Computed values

Crystal	Symmetry	System	Functional	Remark	Result	expt.
GeSeO	P3_1	-	hybrid DFT (HSE06)	-	calculated density 4.355 g/cm^3; average distance from each atom to its closest neighbor 1.953 Å; lattice parameter a 5.875 Å; lattice constant c 6.413 Å; mean separation ⟨d⟩ between selenium and its 2 closest neighbors 2.350 Å	-
CoSn2	I4/mcm	(100) surface plane, 9.4-Å-thick slab	DFT (r2SCAN)	-	density of states N(E) averaged over approximately EF ± 0.2 eV 0.672 states/eV per atom	-
GaSn2Sb	I-42d	(110) surface, 6.7 Å film	DFT-PBEsol	-	calculated band-gap energy 0.00 eV	-
Pt7Ag5	P2/m	Au substituting for Ag (Au_Ag) (next to 5 Ag and 7 Pt), 1/10 substitution	hybrid DFT (HSE06)	-	density of states N(E) averaged over approximately EF ± 0.4 eV 0.579 states/eV per atom	-
2H-MoSSe	-	free-standing 2D crystal, 2-layer slab	r2SCAN+D3(BJ)	-	calculated band-gap energy 0.86 eV	MoSSe (P3m1): optical gap = 1.78 eV (film, 1 layer, 0 K, photoluminescence of the neutral exciton)
Mg4Rh2SnGe	P-6m2	(11-20) surface plane, 8.8-Å-thick slab	DFT (r2SCAN)	-	γ_surf 1.08 J m⁻²	-
CoPdNi2Te6	R3	-	DFT (r2SCAN)	doubtful: it relaxed to a cell whose proportions differ from the given one's by over 8%	density of states N(E) averaged over approximately EF ± 0.4 eV 0.599 states/eV per atom	-
Pd3CuIn2	P4/mmm	(110) surface plane, 6.9-Å-thick slab	DFT-PBEsol	doubtful	density of states N(E) averaged over approximately EF ± 0.2 eV 0.329 states/eV per atom	-
Mg3ZnCd2Se3Te3	Cm	-	DFT (r2SCAN)	-	Debye temperature (elastic) 207.9 K	-
HfRuSi	Pnma	-	PET-OMAD-S (machine-learned potential)	-	heat of formation -0.94 eV/atom	-
Rb5CuBiSb	R3m	-	DFT (r2SCAN)	doubtful	hole eff. mass (directional harmonic avg.) 1.260 mₑ	-
Li2SrSe2	P-3m1	neutral interstitial Sr (Sr_i), 30-atom simulation cell	DFT (r2SCAN)	doubtful	net spin magnetization integrated over the cell 0.251 Bohr magnetons; max. atomic spin moment ms 0.020 Bohr magnetons	-